Computed values

- GaN in P6$_3$/mmc, No. 194: rev-vdW-DF2 (remark: doubtful) lattice parameter c 7.117 Å
- zincblende Si$_{0.5}$Ge$_{0.5}$: GGA-PBE V/N 22.0 Å³/atom
- Y$_3$TlZnP$_4$ in P-43m, No. 215, ε_[111] = -0.8%, uniaxial: GGA-PBE effective mass of electrons 0.67 m_e
- NbW3 in Fm-3m: GGA-PBE K$_0$ 272 GPa
- hexagonal Ni$_2$In in P6$_3$/mmc, No. 194: PW91 (remark: doubtful) DOS near E$_F$ (about ±0.2 eV) 0.618 states/eV per atom
- YFe2CoH6 in Amm2: LDA total magnetic moment per atom 0.21 μ_B/atom
- ordered Ge$_{0.5}$Si$_{0.5}$N in R3m, No. 160, biaxial ε$_∥$ = +2%, (0001) plane: PBE+D3(BJ) E$_{strain}$ 13.20 meV per atom, mean biaxial stress (tension positive) 7.762 GPa
- Zn3Ga2O6 in R3m: GGA-PBEsol reciprocal of the direction-averaged inverse hole effective mass 0.935 m_e
- MnZn4 in Im-3m: GGA-PBE (remark: not the ground state) total magnetic moment per atom 0.00 μ_B/atom
- Hg$_6$ZnS$_7$ in I-4m2, No. 119: LDA volumetric mass density 7.423 g/cm³, average nearest-neighbor distance ⟨d$_{NN}$⟩ 2.482 Å, length of lattice vector a 4.053 Å, lattice parameter c 40.66 Å, mean distance between the mercury site and the 4 closest atoms 2.521 Å
- ScTaO$_4$ in I-4m2, No. 119: GW (G0W0 from PBE) calculated energy band gap 4.20 eV
- SiC in P6$_3$/mmc, No. 194, ε_[11-20] = -1%, uniaxial: non-SCC DFTB (tight binding) V/N 11.5 Å³/atom; vs observed: unstrained SiC (24-layer polytype, R3m): volume 10.37 Å³/atom (diffraction)
- ordered In$_{0.75}$Sc$_{0.25}$N in Pm, No. 6, using the In$_3$AlN$_4$ cell parameters: GGA-PBEsol G$_{VRH}$ 42.38 GPa, modulus of elasticity (Hill average) 118.3 GPa, VRH Poisson's ratio 0.396, aggregate compressional wave velocity V$_P$ 6.114 km/s, speed of sound (shear waves, polycrystal) 2.541 km/s
- SrMg$_2$Al in P4/mmm, No. 123: PET-MAD-S 1.6 (machine-learned potential) G$_{VRH}$ 19.54 GPa, modulus of elasticity (Hill average) 48.66 GPa, elastic constant C$_{11}$ 40.34 GPa, elastic constant C$_{12}$ 21.97 GPa, elastic constant C$_{13}$ 27.57 GPa, elastic constant C$_{33}$ 61.21 GPa
- ordered AlP$_{0.5}$As$_{0.5}$ in Pmn2$_1$, No. 31: r²SCAN V/N 21.7 Å³/atom
- ordered Sc$_{0.6}$In$_{0.4}$N in I4/mmm, No. 139: HSE03 calculated energy band gap 1.32 eV
- La2I3Br3 in P-6, -3% biaxial strain in the (11-20) plane: GGA-PBEsol V/N 32.9 Å³/atom
- MoSeTe in R3m, No. 160, shear strain of +6.75% between the [1-100] and [11-20] directions: r2SCAN+rVV10 E$_{strain}$ 18.88 meV per atom, shear stress τ 3.834 GPa
- Al$_3$BP$_2$As$_2$ in Pmm2, No. 25: SevenNet-0 (machine-learned potential) K$_0$ 84 GPa
- ordered Hf$_{0.75}$Ti$_{0.25}$O$_2$ in I-42m, No. 121: LAK V/N 11.1 Å³/atom
- WSiC$_2$ in P6$_3$mc, No. 186, biaxial ε$_∥$ = -2%, (11-20) plane: PET-OMat-S (machine-learned potential) E$_{strain}$ 12.18 meV per atom, mean biaxial stress (tension positive) -8.525 GPa
- α-GeS: rev-vdW-DF2 V/N 20.9 Å³/atom; vs observed: volume 20.54 Å³/atom (diffraction)
- In2AsSb in C222: GGA-PBE length of lattice vector a 3.184 Å, b 8.055 Å, lattice parameter c 8.073 Å, volumetric mass density 6.838 g/cm³, average nearest-neighbor distance ⟨d$_{NN}$⟩ 2.917 Å, distance from indium to the closest atom in its first coordination shell 2.872 Å
- WMoS$_3$Se in P3m1, No. 156, biaxial ε$_∥$ = -0.8%, (0001) plane: rev-vdW-DF2 E$_{strain}$ 2.019 meV per atom, mean biaxial stress (tension positive) -2.229 GPa
- Ti$_6$AlSiC$_4$ in P-6m2, No. 187, biaxial ε$_∥$ = +2%, (0001) plane: r²SCAN (remark: doubtful: the average over energy may be far from the value at the Fermi level itself, and can even change the other way) DOS near E$_F$ (about ±0.4 eV) 0.303 states/eV per atom
- NbWRu2O8 in P2/m, under biaxial strain of +1.6% in the (100) plane, other dimensions fixed: PET-OMat-S (machine-learned potential) (remark: doubtful: it relaxed to a cell whose proportions differ from the given one's by over 8%) E$_{strain}$ 8.988 meV per atom, mean biaxial stress (tension positive) 7.613 GPa
- CsCl-type TiRh: r²SCAN V/N 14.8 Å³/atom; vs observed: TiRh (P4/mmm): volume 14.95 Å³/atom (diffraction)
- MnFe2Si in Fm-3m, -2% uniaxial strain along [111]: LDA total magnetic moment per atom 0.75 μ_B/atom; vs observed: unstrained MnFe2Si (L21, Fm-3m): saturation moment per atom 0.44 μB (spontaneous magnetisation at 4.2 or 5 K)
- Zr2In3Al3 in P-4m2, +3% uniaxial strain along [001], other dimensions held: GGA-PBE average nearest-neighbor distance ⟨d$_{NN}$⟩ 3.040 Å, distance from zirconium to the closest atom in its first coordination shell 3.038 Å, longest Zr–neighbour distance in the first coordination sphere 3.152 Å
- KLaSn$_2$O$_6$ in P4/mmm, No. 123, at 2.5 GPa: r²SCAN volume change -1.426 %
- Cs$_2$AuInI$_6$ in Pmn2$_1$, No. 31: GGA-PBE reciprocal of the direction-averaged inverse hole effective mass 0.971 m_e
- HfTiB2 in Pmc21, -1.5% biaxial strain in the (001) plane: LAK DOS near E$_F$ (about ±0.2 eV) 0.404 states/eV per atom